Computed values

Formula  Symmetry  Case  Method  Result  measured
pyrite-type cobalt diselenide  -  -  PBEsol  ρ 7.671 g/cc; average nearest-neighbor distance 2.368 angstrom; a 5.727 angstrom; average distance from the Se site to its 3 nearest neighbors 2.368 angstrom  density 7.1618 g/cm³ (300 K), a = 5.859 Å
cubic Sb2Si2O7  Fd-3m  -  SevenNet-0 (machine-learned potential)  enthalpy of formation -1.8 eV/atom  -
orthorhombic copper selenophosphate  Pmn21  +1% biaxial strain in the (100) plane  HSEsol  theoretical minimum direct energy gap 1.031 eV  unstrained Cu3PSe4 (Pmn21): band gap 1.35 eV (optical band gap)
monoclinic Ru2CuAl6  C2/m  +1.5% shear strain between [010] and [100]  PBEsol  electronic density of states near the Fermi level (within about 0.2 eV) 0.212 states/eV per atom; E_strain 1.282 meV atom⁻¹  -